First-principles data

Calculations on K3Pt4Pb4 [I-43m] with r²SCAN yield a crystal density of 9.53 g/cm3, an energy relative to competing phases of 39 meV/atom, an atomisation energy per atom of 3.64 eV atom⁻¹ and a D(E$_{F}$) of 0.30 per eV per atom. With r²SCAN, we obtain for NbCu$_{3}$Te$_{2}$Se$_{2}$ [Cmm2, #35] a lattice contribution to the thermal conductivity at 300 K, maximized over direction (Boltzmann equation, r2SCAN functional) of 4.98 W/m·K. With DD-r2SCANH, we obtain for Al$_{2}$BeSiN$_{4}$ [I-42m, #121] a lowest direct band-to-band transition energy minus band gap in DD-r2SCANH of 0.00 eV. With r²SCAN, we obtain for Th$_{2}$C$_{2}$As [C2/c, #15] a magnetic moment per atom of 0.00 μB per atom. Calculations on MgCu$_{5}$O$_{8}$ [I-4m2, #119] with r2SCAN+U yield a magnetic moment per atom of 0.00 μB per atom. Calculations on SiTeSe [P21/c] with Boltzmann equation in r2SCAN+D4 yield a coherence fraction κ$_{C}$/(κ$_{P}$ + κ$_{C}$) at 300 K from r2SCAN BTE calculations of 4.93 %, a κ$_{l}$,avg (300 K, phonon BTE, r2SCAN) of 1.37 W/m·K, a mean phonon Γ/ω (r2SCAN+vdW, 300 K) of 1.4 %, a 300 K lattice thermal conductivity (LTC) in the lowest-κ direction from r2SCAN Boltzmann transport calculations of 0.54 W/m·K and a maximum-to-minimum directional phonon thermal conductivity ratio at 300 K from vdW-corrected r²SCAN of 4.13. As measured, AgGaTe2 (I-42d) has a volume of 29.51 Å³/atom (diffraction). Calculations on AgGaTe2 [I-42d] with r2SCAN+rVV10 yield a volume of 30.2 A^3/atom. Calculations on the (111) facet of CuZr$_{2}$Ge$_{4}$ [Cmcm, #63] with r2SCAN+rVV10 yield an E$_{vac}$ − E$_{F}$ of 4.29 eV.